{"formula": "SrCuMnTe3", "sg": "P2_1/m", "xc": "PBEsol", "net moment [μB per atom]": 0.67}
{"formula": "GdScGe", "sg": "I4/mmm", "xc": "PBEsol+SOC", "net moment [μB per atom]": 2.59, "lab value": "saturation moment per atom 2.333 μB (approximate)"}
{"formula": "Ru2Co3", "case": "(001) film, around 13 Å thick, {110} surface in the parent cubic setting", "xc": "v2-sregTM", "net moment [μB per atom]": 1.05}
{"formula": "Sr2Cu2CoO2Se2", "sg": "I4/mmm", "xc": "r2SCAN", "net moment [μB per atom]": 0.26}
{"formula": "Sc3Ir2Co", "sg": "Cmmm", "case": "(010) facet, slab thickness = 6.7 Å", "xc": "r²SCAN+rVV10", "remark": "doubtful", "net moment [μB per atom]": 0.14}
{"formula": "CrAl3", "sg": "P63/mmc", "case": "(0001) surface, 6.8 Å film", "xc": "PBEsol", "net moment [μB per atom]": 0.44}
{"formula": "KNa2CrO4", "sg": "I-42m", "xc": "HSE06", "net moment [μB per atom]": 0.12}
{"formula": "TaCo8", "sg": "I4/mmm", "xc": "LDA", "net moment [μB per atom]": 1.06}
{"formula": "Cr2Cu2SbS6", "sg": "C2/m", "xc": "HSE06", "net moment [μB per atom]": 0.45}
{"formula": "CoNi3Cu2", "sg": "P4mm", "case": "(110) facet, slab thickness = 7.0 Å", "xc": "GAM", "net moment [μB per atom]": 0.63}
{"formula": "UFe2Si2", "sg": "I4/mmm", "xc": "r2SCAN", "net moment [μB per atom]": 0.31}
{"formula": "VSe2", "sg": "Cmce", "case": "sheet, 4 layers thick", "xc": "LDA", "net moment [μB per atom]": 0.28}
{"formula": "Ni3Fe", "sg": "R-3m", "case": "(11-20) surface, 3.7 Å film", "xc": "HSE12s", "remark": "doubtful: the run may have ended in a false, metastable or unconverged electronic or spin state", "net moment [μB per atom]": 1.53}
{"formula": "Rb2CoF4", "sg": "I4/mmm", "case": "(001) facet, slab thickness = 6.8 Å", "xc": "HSE06", "net moment [μB per atom]": 0.43}
{"formula": "Fe5CoNi4", "case": "(110) film, ~8 Å thick ({310} of the parent tetragonal lattice), outermost Fe replaced by Pt", "xc": "r2SCAN", "net moment [μB per atom]": 1.75}
{"formula": "tetragonal Fe2B", "case": "(101) facet, slab thickness = 4.8 Å", "xc": "MS2", "net moment [μB per atom]": 1.57}